Calculated properties

In3GaTe2Se2 in P3m1 by PET-OMAD-S+D3(BJ) (machine-learned potential) → min. optical phonon freq. at Γ (imag. as negative) 21.63 cm-1
AlB₃P₄ in Pmm2 by revPBE+D3(BJ) (remark: doubtful: the gap is so narrow that the bands may be crossed or inverted) → calculated E_gap 0.06 eV
Mn2Fe3Ni7 in Fmmm, +1% biaxial strain in the (001) plane by MACE-MPA-0 (machine-learned potential) → atomic volume 11.6 Å³/atom
As₂In₃N in P3m1, on the lattice of In3NP2 by optB88-vdW → density of states N(E) averaged over approximately EF ± 0.2 eV 0.126 states/eV per atom
AlN₂Y in R3̄m by PET-MAD-S 1.6+D3(BJ) (machine-learned potential) → min. optical phonon freq. at Γ (imag. as negative) 184.1 cm-1
potassium hexachlorotungstate(IV) (K₂WCl₆) in Fm3̄m by DFT (LDA) → atomic volume 22.9 Å³/atom
F₈K₂MnV in P2/c by PBE+U → maximum local spin moment 3.860 μB
dicalcium nitride (Ca₂N) in R3̄m by DFT (PBE) → unit-cell parameter a 3.609 Å, unit-cell edge length c 19.26 Å, ρ_calc 2.159 g/cm3, average nearest-neighbour interatomic distance 2.432 Å, smallest first-neighbour distance of calcium 2.432 Å, maximum distance from Ca to its first-shell neighbors 2.432 Å [lab value: a = 3.627, c = 18.972 Å (298 K, diffraction)]
CeRu₂Si₂ in I4/mmm, -1.5% biaxial strain in the (001) plane by DFT (PBE) → min. optical phonon freq. at Γ (imag. as negative) 127.7 cm-1
wurtzite cadmium telluride, +1% uniaxial strain along [1-100], other dimensions held by SevenNet-0 (machine-learned potential) → strain energy 0.539 meV per atom, axial stress under uniaxial loading (tensile positive) 0.473 GPa
GaIn₂P₃ in P3m1 by PET-MAD-S 1.6 (machine-learned potential) → formation enthalpy -0.39 eV atom⁻¹
CoGa3 in P42/mnm by DFT (PBE) → unit-cell parameter a 6.274 Å, unit-cell edge length c 6.486 Å, ρ_calc 6.975 g/cm3, average nearest-neighbour interatomic distance 2.379 Å [lab value: a = 6.237, c = 6.435 Å (diffraction)]
cubic SRO by DFT (PBE) (remark: doubtful: it includes the strain energy of another functional's geometry) → relative energy vs. the Imma polymorph 32.70 meV per atom
B2 MoTa by SevenNet-0 (machine-learned potential) (remark: without LO-TO splitting) → maximum zone-center phonon frequency (no LO-TO splitting) 124 cm-1
BF₄InS in F4̄3m by SevenNet-l3i5 (machine-learned potential) (remark: without LO-TO splitting) → maximum zone-center phonon frequency (no LO-TO splitting) 991 cm-1
GaIn₂Sb₃ in Cc, -0.5% biaxial strain in the (010) plane by DFT (r2SCAN) (remark: doubtful: the gap is so narrow that the bands may be crossed or inverted) → calculated E_gap 0.14 eV
potassium hexafluoronickelate(IV) (K₂NiF₆) in Fm3̄m by CHGNet 0.3.0 (machine-learned potential) → atomic volume 15.4 Å³/atom
BiSbSe₃, free-standing 2D crystal by PET-OMat-S+D3(BJ) (machine-learned potential) → min. optical phonon freq. at Γ (imag. as negative) 46.34 cm-1
As₂Se₂SnTi in Imm2, on the lattice of TiSnAs2Te2 by DFT (PBE) → density of states N(E) averaged over approximately EF ± 0.2 eV 0.773 states/eV per atom
Co₃NiSi₈ in C2/m, -0.5% biaxial strain in the (001) plane by DFT (PBEsol) → atomic volume 12.5 Å³/atom
MgGeO2 in P4mm by PBE+D3(BJ) (remark: without LO-TO splitting) → maximum zone-center phonon frequency (no LO-TO splitting) 647 cm-1
Ba₃CdF₈ in Pm3̄m by PBE+D3 → formation enthalpy -3.64 eV atom⁻¹
YNi2P2C in I4/mmm by PET-OMat-S (machine-learned potential) → polycrystalline shear modulus in the Voigt-Reuss-Hill approximation 56.45 GPa, VRH-averaged elastic modulus E 151.6 GPa, C11 219.9 GPa, C12 124.6 GPa, C13 107.7 GPa, C33 348.9 GPa
SnPd4Te5Se5 in P3m1, -2.25% uniaxial strain along [1-100], other dimensions held by r²SCAN+rVV10 → density of states N(E) averaged over approximately EF ± 0.4 eV 0.448 states/eV per atom, strain energy 4.268 meV per atom, axial stress under uniaxial loading (tensile positive) -2.682 GPa
YInGa2O6 in R3 by DFT (PBEsol) → calculated minimum direct band gap 2.317 eV
CGe₂Si in Pmm2, at 12 GPa by GFN1-xTB (tight binding) → density of states N(E) averaged over approximately EF ± 0.2 eV 0.281 states/eV per atom
CrMoO₅S in Pm by PBE+D3(BJ) → min. optical phonon freq. at Γ (imag. as negative) 41.10 cm-1
N₆Nb₅ in P6₃/mcm by DFT (PBEsol) → unit-cell parameter a 5.179 Å, unit-cell edge length c 10.31 Å, ρ_calc 7.608 g/cm3, average nearest-neighbour interatomic distance 2.138 Å, smallest first-neighbour distance of niobium 2.129 Å, maximum distance from Nb to its first-shell neighbors 2.182 Å [lab value: a = 5.193, c = 10.38 Å (diffraction)]
O₄SiSn in Cmmm, +1% biaxial strain in the (001) plane by HSE06@PBE → calculated E_gap 3.87 eV
Fe₂Mn₂Ni₃Pd in P4mm, +1.5% uniaxial strain along [001] by PET-OMat-S (machine-learned potential) → strain energy 0.857 meV per atom, axial stress under uniaxial loading (tensile positive) 1.459 GPa
SSeW, free-standing 2D crystal, +0.75% uniaxial strain along a shortest lattice vector by DFT (r2SCAN) (remark: doubtful) → ionization potential 5.26 eV
NbO₆PbTi₂ in R32 by vdW-DF-C09 → density of states N(E) averaged over approximately EF ± 0.2 eV 0.600 states/eV per atom, maximum local spin moment 0.000 μB